2H-WS2, +2.25% [11-20]/[0001] shear strain; HSE06+D3; calculated Eg: 1.67 eV; vs measured: unstrained WS2 (2H, P63/mmc): band gap 1.35 eV (single crystal, 300 K, indirect, optical absorption)
ScInN2 in R-3m; PBEsol; Debye temperature derived from elastic moduli: 593.6 K
Sc2CuAgSe4 in Cm; r2SCAN (remark: doubtful); mean high-frequency relative permittivity: 9.314; orientationally averaged refractive index in the long-wavelength limit: 3.052
Sc3Zn2Al in P-3m1; LDA; mean atomic volume: 17.5 Å³/atom
TaNbB4 in Pmmm, superlattice period 1 + 1; HSE06; calculated Eg: 0.00 eV
BaAg2GaGe in I-4m2; HSE06 (remark: doubtful: it includes the strain energy of another functional's geometry); formation enthalpy: -0.20 eV atom⁻¹
MgCd4Se3S2 in C2; r2SCAN+D4; calculated Eg: 1.59 eV
Cs2SbOF5 in I4mm; G0W0+BSE; exciton binding energy (lowest direct state): 3.035 eV; energy of the lowest optically active exciton: 3.864 eV; BSE refractive index at 589 nm: 1.474
Ru2PtCu2Al3 in Cmm2; HSE06; density of electronic states g(E) within roughly 0.2 eV on either side of the Fermi level: 0.410 states/eV per atom
Ca2VO3 in Immm, +1.6% [010] uniaxial strain; PBEsol+DMFT; largest long-lived d-shell local moment in the paramagnetic state: 2.931 μ_B; maximum instantaneous local moment of a d shell: 3.001 μ_B
LiSi2P3 in Imm2, +0.75% [001]/[100] shear strain; PBEsol+D3(BJ); strain energy: -0.086 meV per atom; shear stress: 0.104 GPa
Hf3NbC4 in Pmmm; optB88-vdW; mean atomic volume: 12.2 Å³/atom
ZnAl2Se4 in I-42m, +2% biaxial strain in the (110) plane; PBEsol+U; mean atomic volume: 24.1 Å³/atom; vs measured: unstrained ZnAl2Se4 (I-4): volume 23.58 Å³/atom (diffraction)
CsRb2Au3Sb2 in R-3m; MS0; mean atomic volume: 35.3 Å³/atom
Cu2MoBr6 in R-3; r2SCAN+rVV10; magnetic moment: 0.22 μB per atom
ZrNbCN in P4/mmm; RPA@r2SCAN (remark: doubtful: it includes the strain energy of another functional's geometry); formation enthalpy: -1.20 eV atom⁻¹